* cubic Ca2CdSi (Fm-3m): r2SCAN volume per atom 24.9 Å³/atom
* galena (PbS) (Fm-3m): r2SCAN volume per atom 26.7 Å³/atom [lab value: volume 26.06 Å³/atom (250 K, diffraction)]
* tetragonal BaMn2Bi2 (I4/mmm), pressurized to 1 GPa: HISS volume per atom 30.3 Å³/atom
* trigonal GaAl5Sb6 (P3m1): r2SCAN volume per atom 29.4 Å³/atom
* hexagonal Mg2ZnO3 (P-6m2): r2SCAN volume per atom 11.1 Å³/atom
* delta′-niobium nitride, +0.5% equibiaxial strain in (11-20): HSE06 volume per atom 10.5 Å³/atom [lab value: unstrained NbN (P63/mmc): volume 10.55 Å³/atom (diffraction)]
* orthorhombic Lu2SSe2 (Immm): r2SCAN volume per atom 26.0 Å³/atom
* tetragonal RbAgPo (P4/nmm): LDA volume per atom 32.4 Å³/atom
* monoclinic Cd3ZnSe3Te (Cm), +0.75% strain applied along the [100] axis: MACE-MPA-0 (machine-learned potential) volume per atom 30.1 Å³/atom
* AlPbO3 (P-31m), -0.5% uniaxial strain along [11-20]: PBEsol volume per atom 14.9 Å³/atom
* rhombohedral LiCaRuGa3 (R3m): SOGGA volume per atom 17.1 Å³/atom
* Ag2HgGeS2Te2 (C2), -4.5% uniaxial strain along [010]: LDA volume per atom 25.4 Å³/atom
* rhombohedral IGZO (R3m), pressurized to 10 GPa: LDA volume per atom 10.8 Å³/atom
* trigonal Al3As2Sb (P3m1), +1% equibiaxial strain in (0001): PBEsol volume per atom 25.3 Å³/atom
* BaCu2O2 (I41/amd), at 6 GPa: WC volume per atom 15.0 Å³/atom [lab value: BaCu2O2 (I41/amd) at ambient pressure: volume 16.48 Å³/atom (diffraction)]
* MgLuAu2Zn2 (P-3m1): PET-OMat-S (machine-learned potential) volume per atom 18.8 Å³/atom
* tetragonal Ti3Mo2Co (P4/mmm): r2SCAN volume per atom 14.9 Å³/atom
* triclinic RuSi4P4 (P1): BLYP volume per atom 18.3 Å³/atom
* Ga3BP4 (P-4m2), +1.5% biaxial strain in the (001) plane: HSE06 volume per atom 18.3 Å³/atom
* tetragonal LiCu2BiS4 (I-42m), +0.75% equibiaxial strain in (001): PET-MAD-S 1.6 (machine-learned potential) volume per atom 21.1 Å³/atom
* Mg2BrI3 (Pm), -1.5% uniaxial strain along [010]: HSE06+D3 volume per atom 33.2 Å³/atom
* NbWSSe3 (P3m1): HSE06+D3(BJ) volume per atom 19.1 Å³/atom
* beta-Sn (I41/amd), +0.8% biaxial strain in the (100) plane: OFR2 volume per atom 27.1 Å³/atom [lab value: unstrained Sn (I41/amd): volume 27.05 Å³/atom (diffraction)]
* cubic In3BN4 (P-43m): GFN1-xTB (tight binding) volume per atom 14.0 Å³/atom